orthorhombic Cd₈S₅SeTe₂ (No. 25), P substituting for Te (P_Te), 1 in 4 | HISS | calculated E_gap (HOMO-LUMO): 0.000 eV | largest local spin magnetic moment μ_spin: 0.404 μ_B
tetragonal Nb₂Cr (No. 139), neutral Cr vacancy (V_Cr), 27-atom cell, Cr-rich | r²SCAN | formation enthalpy: 1.49 eV
triclinic ordered PtSe₁.₂Te₀.₈ (No. 2), neutral Pt vacancy (V_Pt) (next to 6 Te), 30-atom cell, from the pure elements | r2SCAN+rVV10 | formation enthalpy: 2.43 eV
orthorhombic CaCuP₂ (No. 63) | HSE06 | density of states within about 0.2 eV of the Fermi energy: 0.198 states/eV per atom
Li2CaHfF8 (I-4), O substituting for F (next to 1 Hf and 1 Li), 1 in 32 | r2SCAN+rVV10 (remark: doubtful: it includes the strain energy of another functional's geometry) | energy of substitution: 3.87 eV
tetragonal Cs₂AsBr₅ (No. 107), neutral Br vacancy (V_Br) (site 2 of 2), 32-atom cell, from the pure elements | PBEsol | formation enthalpy: 1.77 eV
monoclinic Ca₂RuRhO₆ (No. 12) | BEEF-vdW | density of states within about 0.2 eV of the Fermi energy: 0.627 states/eV per atom | spin polarisation of the electronic states near the Fermi level: -16.74 % | largest local spin magnetic moment μ_spin: 0.242 μ_B
Ag3GaBi3S8 (R-3m), neutral Ga-on-Ag antisite, 30-atom cell, from the pure elements | LDA (remark: doubtful: it includes the strain energy of another functional's geometry) | formation enthalpy: -0.98 eV
cubic YIn₃N₄ (No. 221) | PBEsol | lattice parameter along the a axis: 4.713 Å
alpha-Ga₂O₃, (0001) face, 4.5 Å film | LDA | specific surface energy: 1.42 J/m^2
tetragonal RbCuFCl₂ (No. 140), (100) face, 3.6 Å film | r²SCAN (remark: doubtful: the k-mesh, or the interpolation on it, may be too coarse) | density of states within about 0.2 eV of the Fermi energy: 0.256 states/eV per atom
hexagonal YNi₂Ga (No. 194), (101̄0) face, 10.6 Å film | MACE-MPA-0 (machine-learned potential) | specific surface energy: 1.68 J/m^2
TaRuCoPt (Pmmm), Mn substituting for Co, 1 in 8 | r²SCAN | density of states within about 0.4 eV of the Fermi energy: 0.533 states/eV per atom | spin polarisation of the electronic states near the Fermi level: -29.64 % | net magnetic moment of the simulation cell (spin only): 14.69 μ_B | largest local spin magnetic moment μ_spin: 3.703 μ_B
orthorhombic K₂TlBr₃ (No. 71), (001) face, 7.0 Å film | HSE06 | electron affinity: 1.27 eV
Li2WO4-IV (C2/c) | r2SCAN+D3(BJ) | volume per atom: 10.1 A^3/atom [measured: volume 10.36 Å³/atom (diffraction)]
tetragonal NaLiMnBr₄ (No. 82) | HSE06 | formation energy per atom: -1.55 eV/atom
trigonal AuCu₅Sn₆ (No. 162) | HSE06 | calculated bandgap: 0.00 eV
Nb3Al5 (P4/mmm), Pb substituting for Al (next to 6 Al and 6 Nb), 1 in 20 | LDA | density of states within about 0.4 eV of the Fermi energy: 0.493 states/eV per atom
rhombohedral Zr₂AlN (No. 166), (112̄0) face, 9.6 Å film | HSE06 (remark: doubtful: it includes the strain energy of another functional's geometry) | specific surface energy: 1.93 J/m^2
monoclinic Mn₄Co₄SiGe₃ (No. 6) | PET-OMat-S (machine-learned potential) | formation energy per atom: -0.28 eV/atom
orthorhombic HfPd₈Al₂ (No. 71), (001) face, 18.2 Å film | PBEsol | density of states within about 0.2 eV of the Fermi energy: 0.323 states/eV per atom
cubic Nb₃Rh (No. 225), neutral Rh vacancy (V_Rh), 32-atom cell | r²SCAN | density of states within about 0.4 eV of the Fermi energy: 0.657 states/eV per atom
cubic CdPo (No. 216), (110) face, 14.2 Å film | N12-SX | E_vac − E_VBM: 4.99 eV
orthorhombic Cs₃RbBr₄F₄ (No. 38) | r²SCAN | volume per atom: 30.0 A^3/atom
hexagonal YPtAs (No. 194), Hf substituting for Y (Hf_Y) (site 1 of 2), 1 in 12 | r²SCAN (remark: doubtful) | energy of substitution: 2.01 eV
orthorhombic CuBiSF₂ (No. 63), (100) face, 3.8 Å film | HSE06 | specific surface energy: 0.13 J/m^2
ZrNb2Te6 (C2/m) | SevenNet-l3i5 (machine-learned potential) (remark: doubtful: it includes the strain energy of another functional's geometry) | formation energy per atom: -0.56 eV/atom
monoclinic CoSi (No. 14) | r²SCAN | formation energy per atom: -0.47 eV/atom [measured: CoSi (P213): formation enthalpy -95 kJ/mol (give or take 0.021, at 298 K, by Knudsen effusion mass spectrometry)]
trigonal In₅GaAs₆ (No. 156), N substituting for As (N_As) (site 6 of 6), 1 in 18 | LDA (remark: doubtful: it includes the strain energy of another functional's geometry) | energy of substitution: 0.67 eV
monoclinic WO₃ (No. 11) | r2SCAN+rVV10 (remark: doubtful) | hole effective mass (harmonic mean over directions): 1.734 m₀
sigma-Ni2P2O7 (P21/c) | HSE06 (remark: not the ground state) | volume per atom: 10.4 A^3/atom [measured: volume 10.68 Å³/atom (diffraction)]
chalcopyrite AgGaSe₂, Cu substituting for Ga (Cu_Ga), 1 in 8 | r²SCAN | lattice parameter along the a axis: 5.959 Å | c-axis length: 11.10 Å | avg. dopant–NN distance (4 neighbors): 2.380 Å | per-atom volume change ΔV/V_0: -0.997 %